First-principles data

| Formula | Symmetry | System | Method | Result | experiment |
|---|---|---|---|---|---|
| Cs4Ba3SrBi4 | I-42m | - | PET-OMAD-S (machine-learned potential) | bulk modulus B 12 GPa | - |
| orthorhombic Ti$_4$TaV$_3$Mn$_2$ | Amm2 | +1% uniaxial strain along [100] | DFT-HSE06 | atomic volume 14.6 Å^3/atom | - |
| monoclinic CaAu$_2$GeS$_2$Se$_2$ | C2 | - | MACE-MPA-0 (machine-learned potential) | formation energy from the elements -0.64 eV/atom | - |
| orthorhombic TiIr | Cmmm | - | optB88-vdW | atomic volume 15.1 Å^3/atom | TiIr (P4/mmm): volume 15.21 Å³/atom (diffraction) |